r²SCAN predicts that Li2MgGeSe4 (space group I-4) has an atomic volume of 24.4 Å3/atom.

r²SCAN+rVV10 gives Y3RuI3 (space group P2_1/m) an atomic volume of 31.5 Å3/atom.

r²SCAN+rVV10 gives ordered Hf0.5Zr0.5I2 (space group P2_1/m) an atomic volume of 31.8 Å3/atom.

r²SCAN gives LiAgSn2Te3 (space group R3m) an atomic volume of 28.9 Å3/atom.

r²SCAN+D4 gives (HF)4(ClF) (space group I4) an atomic volume of 14.1 Å3/atom.

r²SCAN gives wurtzite MgS (space group P63mc) an atomic volume of 22.8 Å3/atom. In the lab, MgS (Fm-3m) shows a volume of 17.61 Å³/atom (diffraction).

r²SCAN+rVV10 predicts that CsAu3S2 (space group P-3m1) has an atomic volume of 27.8 Å3/atom. Experimentally, it has a volume of 28.11 Å³/atom (diffraction).

rev-vdW-DF2 predicts that Pb2CdO2I2 (space group C2/m) has an atomic volume of 25.8 Å3/atom.

r²SCAN gives HfOsP (space group P-62m) an atomic volume of 15.0 Å3/atom.

r²SCAN predicts that BaCu2SnS4 (space group P3_121) has an atomic volume of 23.1 Å3/atom.

r²SCAN predicts that BiCuSn4Te6 (space group P63) has an atomic volume of 34.6 Å3/atom.

r²SCAN predicts that Cs2AuCdSb (space group P6_3/mmc) has an atomic volume of 43.1 Å3/atom.

r²SCAN+rVV10 predicts that Y2C (space group Fd-3m) has an atomic volume of 22.8 Å3/atom. In the lab, Y2C (R-3m) shows a volume of 22.71 Å³/atom (diffraction).

r²SCAN+D4 predicts that YCuCl4 (space group I4_1/a) has an atomic volume of 21.8 Å3/atom.

r²SCAN+rVV10 predicts that grossite (CaAl4O7) has an atomic volume of 12.3 Å3/atom. In the lab, it shows a volume of 12.42 Å³/atom (295 K, diffraction).

r²SCAN predicts that Ni6Si2B (space group P-62m) has an atomic volume of 10.0 Å3/atom. Experiment gives it a volume of 10.38 Å³/atom (diffraction).

r²SCAN gives Sc3MoC4 (space group Immm) an atomic volume of 11.9 Å3/atom.

GGA-PBE predicts that Ti2TcPd (space group Fm-3m) has an atomic volume of 15.3 Å3/atom.

GGA-PBEsol predicts that LaRuGe3 (space group I4mm) has an atomic volume of 19.4 Å3/atom.

r²SCAN predicts that CsBrF6 (space group R-3) has an atomic volume of 17.9 Å3/atom. Experiment gives CsBrF6 (R-3) a volume of 17.48 Å³/atom (diffraction).

r²SCAN gives MgAgAs-type TiPtGe an atomic volume of 17.5 Å3/atom.

r²SCAN+rVV10 predicts that KAg3Se2 (space group C2/m) has an atomic volume of 23.4 Å3/atom. Measurements on it find a volume of 23.98 Å³/atom (diffraction).

HSE06+D3 gives Li2C2O4 (space group P2_1/c) an atomic volume of 9.1 Å3/atom.

r²SCAN gives TiCuH (space group P4/nmm) an atomic volume of 10.2 Å3/atom.

r²SCAN+rVV10 gives BSeCl (space group Amm2) an atomic volume of 24.0 Å3/atom.

r²SCAN+rVV10 predicts that KSbBr2F2 (space group P2/c) has an atomic volume of 26.2 Å3/atom.

r²SCAN gives KNbSiO5 (space group Imm2) an atomic volume of 14.2 Å3/atom.

r²SCAN predicts that Pt5CdSb (space group P4/mmm) has an atomic volume of 17.4 Å3/atom.

r²SCAN predicts that Tl4Ca2O3 (space group P-3m1) has an atomic volume of 21.0 Å3/atom.

r²SCAN+D4 predicts that CdGeP2S6 (space group R3) has an atomic volume of 22.7 Å3/atom.

r²SCAN+rVV10 predicts that RbTl2BS3 (space group P21/m) has an atomic volume of 25.8 Å3/atom.

GGA-PBEsol predicts that T2-W5SiB2 has an atomic volume of 12.5 Å3/atom.